DFT results

Task: estimate the HSE06 result for the (010) surface of Al2O3 in C2/c (11.5 Å film).
Answer: E_vac − E_CBM 2.91 eV
Measurements on Al2O3 (amorphous) find an electron affinity of 3 eV.

Q: What does r²SCAN give for the neutral Sb vacancy (V_Sb) (site 2 of 3) in ordered In₀.₅Al₀.₅As₀.₂₅Sb₀.₇₅ in Pm (32-atom cell, from the pure elements) (remark: doubtful)?
A: The formation enthalpy is 2.33 eV.

Task: estimate the GGA-PBEsol result for a substitutional Na impurity at the Mg site (Na_Mg) in In₂MgPo₄ in I4̄ (1 in 5).
Answer: calculated gap between the highest occupied and lowest unoccupied levels 0.000 eV

Task: estimate the rVV10 result for a two-dimensional crystal of InScS₃ in Cmc2₁ (2 layers).
Answer: IP 6.49 eV

Task: estimate the HSE06 result for a substitutional Sb impurity at the Sn site (Sb_Sn) in SnTiS₄ in P222₁ (1 in 4).
Answer: calculated widest gap in the density of states around EF 1.235 eV and calculated gap between the highest occupied and lowest unoccupied levels 0.000 eV

Q: What does LDA give for a substitutional In impurity at the Pb site (In_Pb) in PbRb₂Te₂ in Ibam (1 in 6) (remark: doubtful: the moment doesn't fit the electron count, so bands are partly filled on this k-mesh)?
A: The calculated widest gap in the density of states around EF is 0.647 eV and the calculated gap between the highest occupied and lowest unoccupied levels is 0.000 eV.

Task: estimate the HSE06 result for a GaPt₈(100) slab in I4/mmm (8.3 Å film).
Answer: electronic density of states near the Fermi level (within about 0.2 eV) 0.750 states/eV per atom

Task: estimate the r²SCAN result for a (101̄0)-oriented slab of Co₃FeSc₂ (about 8 Å thick (on the ordered crystal's own axes)) (remark: doubtful).
Answer: workfunction 3.28 eV

Q: What does GGA-PBEsol give for an AlV₈(110) slab in I4/mmm (6.3 Å film)?
A: The electronic density of states near the Fermi level (within about 0.2 eV) is 1.849 states/eV per atom.

Task: estimate the r²SCAN result for the neutral Ti vacancy (Vac_Ti) (site 7 of 7) in VTi₇C₂N₆ in P1 (32-atom cell).
Answer: electronic density of states near the Fermi level (within about 0.4 eV) 0.370 states/eV per atom

Q: What does LDA give for a Mg₃SSe₂(100) slab in Immm (3.8 Å film)?
A: The IP is 5.74 eV.

Task: estimate the GGA-PBEsol result for the (010) surface of Y6PdCu5 in Cmmm (14.6 Å film).
Answer: specific surface energy 1.19 J m⁻²

Q: What does r2SCAN+SOC give for the (110) surface of Hf3Se in Cmcm (10.1 Å film)?
A: The workfunction is 3.61 eV.

Task: estimate the GGA-PBEsol result for a TbSeO₃Cl(010) slab in Pnma (7.0 Å film).
Answer: IP 5.25 eV

Task: estimate the GGA-PBEsol result for GaInYN₃ in P2₁.
Answer: atomic volume 14.5 Å³ per atom

Task: estimate the r2SCAN+rVV10 result for MnCa₂SbO₆ in C2/m (remark: not the ground state).
Answer: largest local magnetic moment (spin contribution) 3.425 μB

Task: estimate the HISS result for a substitutional N impurity at the C site (N_C) in Mo₂WC₃ in P6̄2m (1 in 18).
Answer: electronic density of states near the Fermi level (within about 0.4 eV) 0.096 states/eV per atom

Q: What does r²SCAN give for K2FeC4O4 in Fddd?
A: The unit cell dimension a is 5.539 Å, the cell length b is 11.51 Å and the lattice parameter c is 22.95 Å.
Measurements on it find a = 5.543, b = 11.557, c = 23.072 Å (diffraction, on the paper's own axes).

Q: What does rev-vdW-DF2 give for CsIBr₂ in R3̄m?
A: The direction-averaged hole mass mh (harmonic mean) is 1.554 m_0.

Q: What does HISS+SOC give for the (110) surface of ScPdAuZn in F-43m (9.0 Å film) (remark: doubtful: it includes the strain energy of another functional's geometry)?
A: The specific surface energy is 1.23 J m⁻².

Q: What does HSE06 give for SrAs₂Se₄ in P1?
A: The enthalpy of formation is -0.68 eV per atom.

Q: What does r²SCAN give for Ni₃CuCo₁₆Ti₄ in P4̄3m (remark: doubtful)?
A: The total magnetic moment per atom is 1.00 μB/atom.

Task: estimate the GGA-PBEsol result for a Sn₂Au₂CuAg(110) slab in Cmme (8.0 Å film).
Answer: electronic density of states near the Fermi level (within about 0.2 eV) 0.379 states/eV per atom

Q: What does optB88-vdW+U give for ScGdO₃ in Pnma?
A: The largest local magnetic moment (spin contribution) is 6.840 μB.

Q: What does HSE06 give for Cd2ZnS2Te in Cm?
A: The calculated band gap is 0.49 eV.

Q: What does MACE-MPA-0+D3(BJ) (machine-learned potential) give for TlCsTeSe₂ in C2/m?
A: The lowest zone-center optical phonon frequency (negative if imaginary) is 18.84 cm⁻¹.

Q: What does GGA-PBEsol give for a Sc₂SbSe(112̄0) slab in P6̄m2 (9.8 Å film)?
A: The workfunction is 3.93 eV.

Q: What does rev-vdW-DF2 give for a neutral native Lu interstitial (Luᵢ) in monoclinic Lu₂O₃ (30-atom cell, Lu-rich) (remark: doubtful: it includes the strain energy of another functional's geometry)?
A: The formation enthalpy is 5.94 eV.

Task: estimate the GGA-PBEsol result for Cu₃SbTe₂Se₂ in C2.
Answer: mean bond length at the Se site for 4-fold coordination 2.445 Å and mean bond length at the Te site for 4-fold coordination 2.611 Å

Q: What does r²SCAN give for Rh₅Cr₂ in C2/c?
A: The minimum interatomic distance is 2.501 Å.

Q: What does r²SCAN give for a GaRu₃Ti₂(101̄0) slab in P3̄m1 (3.7 Å film)?
A: The workfunction is 4.31 eV.

Task: estimate the MACE-MPA-0 (machine-learned potential) result for a neutral H interstitial (Hᵢ) in ordered In₀.₃₇₅Ga₀.₅Al₀.₁₂₅As in Amm2 (32-atom cell, from the pure elements).
Answer: formation enthalpy 1.12 eV